First-principles data

Task: estimate the RPA@r2SCAN result for copper germanate (CuGeO$_3$) (R3c, No. 161).
Answer: ΔE$_f$ -1.27 eV/atom

Q: What does rev-vdW-DF2 give for ordered Sn$_{1.5}$Ge$_{1.5}$Cl$_8$ (P1, No. 1) (uniaxial strain ∥ [100]: +3%)?
A: The computed E$_g$^dir is 1.529 eV.

Task: estimate the DFT (PBEsol) result for Ta2NbMo3 (R-3m).
Answer: near-Fermi-level density of states (DOS, window half-width ≈ 0.2 eV) 0.746 states/eV per atom, Voigt–Reuss–Hill shear modulus 70.36 GPa, Young's modulus E in the Hill approximation 191.9 GPa, C11 339.4 GPa, C12 200.5 GPa and C13 175.8 GPa

Task: estimate the hybrid DFT (HSE06) result for Mg$_4$PdCu$_3$ (P4/mmm, No. 123).
Answer: lowest q = 0 optical phonon frequency ν$_{opt}$ (minus sign if imaginary) 57.42 cm-1

Q: What does DFT (PBEsol) give for ZrSiO4 (Cmmm) (remark: without LO-TO splitting)?
A: The highest Γ-point phonon frequency is 834 cm-1.
As measured, ZrSiO4 (zircon, tetragonal, I41/amd) has a highest zone-centre phonon of 1008 cm⁻¹ (Raman spectroscopy).

Task: estimate the DFT (PBEsol) result for Ga2SeTe2 (Imm2) (remark: doubtful).
Answer: conduction-band effective mass 0.27 m₀

Q: What does RPA@PBEsol give for VMnIrNi (Pmmm, No. 47) (remark: doubtful: it includes the strain energy of another functional's geometry)?
A: The ΔE$_f$ is -0.31 eV/atom.

Q: What does DFT (r2SCAN) give for La3ScBiSb3 (Amm2) (on the lattice of La3YBiSb3)?
A: The near-Fermi-level density of states (DOS, window half-width ≈ 0.2 eV) is 0.095 states/eV per atom.